DFT results

With DFT (PBEsol), we obtain for monoclinic zirconium dioxide (P2_1/c, #14) (+2% uniaxial strain along [001]) a unit-cell edge length a of 5.131 Å, a cell parameter along the b axis of 5.172 Å, a lattice parameter c of 5.403 Å, a ρ_calc of 5.795 g cm⁻³, an average distance from each atom to its closest neighbor of 2.079 Å and a shortest center-to-vertex distance in the Zr coordination polyhedron of 2.043 Å. When ZrO2 (P21/c) is measured, a = 5.151, b = 5.212, c = 5.317 Å (high-resolution neutron powder diffraction, on the paper's own axes). When unstrained ZrO2 (α, P21/c) is measured, the density is 5.68 g/cm³. Calculations on gamma-cuprous chloride with PBE+D4 yield a calculated Eg of 0.53 eV. Experimentally, it has a band gap of 3.4 eV. Calculations on HfPd5 (F-43m, #216) with SevenNet-0 (machine-learned potential) (remark: without LO-TO splitting) yield a highest optical phonon frequency at Γ of 341 cm⁻¹. Calculations on a sheet of In2SeS with HSE06@PBE yield a calculated minimum direct band gap of 2.661 eV. Calculations on Ba3HfTi2O9 (P4/mmm) with optB88-vdW (remark: doubtful: it includes the strain energy of another functional's geometry) yield a formation energy from the elements of -3.72 eV per atom. With DFT (PBE), we obtain for ordered Al0.5Ga1.5O3 (Cm, #8) a mean distance d_avg of the 6 nearest atoms from the Al site of 1.960 Å. Calculations on Ag2TaNbO6 (R-3, #148) (-1% uniaxial strain along [0001]) with DFT (PBEsol) yield a unit-cell edge length a of 5.490 Å, a lattice parameter c of 13.69 Å, a ρ_calc of 8.166 g cm⁻³, an average distance from each atom to its closest neighbor of 2.063 Å, a shortest center-to-vertex distance in the Ag coordination polyhedron of 2.362 Å and a longest Ag–X distance (X = first-shell neighbor) of 2.362 Å. With DFT (PBEsol), we obtain for Ge2SnO4 (Pbam, #55) a formation energy from the elements of -1.40 eV per atom. Calculations on CdAlTlTe4 (I-4) with LAK (remark: doubtful: it includes the strain energy of another functional's geometry) yield a formation energy from the elements of -0.38 eV per atom. Calculations on MgAg (Pm-3m, #221) (on the lattice of YAg) with PET-OMat-S (machine-learned potential) yield an isotropic aggregate VP of 2.184 km s⁻¹, a polycrystalline transverse sound velocity of 1.317 km s⁻¹ and a ΘD (elastic) of 149.8 K. Calculations on HfTi2N2O (I4mm, #107) with MACE-MPA-0 (machine-learned potential) yield a lowest zone-centre optic mode frequency (negative when imaginary) of 124.0 cm⁻¹. With DFT (PBEsol), we obtain for Sc2GeSiO7 (Cm, #8) (on the lattice of In2GeSiO7) an average distance from each atom to its closest neighbor of 1.779 Å and a mean distance d_avg of the 6 nearest atoms from the Sc site of 2.147 Å.